HSE12s predicts that hexagonal manganese monogermanide (P6/mmm) (no spin) has a calculated band gap of 0.00 eV. In experiments on MnGe (P213), the band gap is 0 eV (a metal, no gap).
SevenNet-0 (machine-learned potential) gives cubic CrFe4Rh (F-43m) a longitudinal speed of sound in a polycrystal of 5.133 km/s, a transverse speed of sound in a polycrystal of 2.660 km/s and an elastic Debye temperature of 393.4 K.
rev-vdW-DF2 predicts that monoclinic ZrPt2Se6 (C2/m) (+2.4% biaxial strain in the (001) plane) has a volume of 22.9 Å³ per atom.
LDA predicts that Cu2Ag6In (Immm) (remark: doubtful: it includes the strain energy of another functional's geometry) has an energy of formation of 0.07 eV per atom.
PBEsol predicts that Ni2Pd2SbAs (P4mm) has a density of states within about 0.2 eV of the Fermi level of 0.775 states/eV per atom.
r2SCAN+D3(BJ) predicts that monoclinic In4S2Se3Te (Pm) (at 4.5 GPa) has a lattice constant a of 6.798 Å, a lattice constant b of 3.859 Å, a lattice constant c of 9.061 Å, a density of 6.203 g/cm³, a mean distance to the nearest neighbour of 2.582 Å and a shortest distance from Se to its first shell of neighbours of 2.564 Å.
PBEsol gives monoclinic Cs2BaZn2S4 (C2/m) a lowest optical phonon at the zone centre (negative if imaginary) of 42.92 cm⁻¹.
MN12-SX predicts that tetragonal In2SSe2 (I41md) (at 2 GPa) has a calculated smallest direct gap of 2.028 eV and a median energy of the optical transitions of 5.887 eV.
HSE06+D3 gives tetragonal carbon disulphide (P42/mnm) a density of 1.359 g/cm³, a mean distance to the nearest neighbour of 1.541 Å, a lattice constant a of 5.441 Å, a lattice constant c of 6.283 Å and a mean distance from the S site to its first shell of neighbours of 1.541 Å. As measured, CS2 (phase not stated) has a density of 1.5539 g/cm³ (157.5 K).
CHGNet 0.3.0 (machine-learned potential) gives trigonal Ba3FeTa2O9 (P-3m1) a shear modulus (Hill average) of 21.79 GPa, a Young's modulus (Hill average) of 61.90 GPa, an elastic constant C11 of 184.4 GPa, an elastic constant C12 of 104.6 GPa, an elastic constant C13 of 94.47 GPa and an elastic constant C33 of 210.3 GPa.
MACE-MPA-0 (machine-learned potential) gives cubic HfZr3Co4Pt4In4 (P-43m) a lowest optical phonon at the zone centre (negative if imaginary) of 39.42 cm⁻¹.
rev-vdW-DF2 gives trigonal SnHfWS6 (P3m1) a volume of 20.8 Å³ per atom.
r2SCAN gives monoclinic PbZnSSe (P2/m) a mean distance from the Zn site to its 6 nearest neighbours of 2.852 Å.
HLE17 predicts that tetragonal AgAlGeO4 (I-4) (remark: doubtful) has a hole mass (harmonic mean over directions) of 4.368 m_e.
DD-RSH-CAM gives rhombohedral CdCr2GeO6 (R3) a largest spin moment on one atom of 2.684 μB.
LDA predicts that orthorhombic FePtCu (Imm2) (spins up-up-down) has a net moment of 0.33 μB per atom.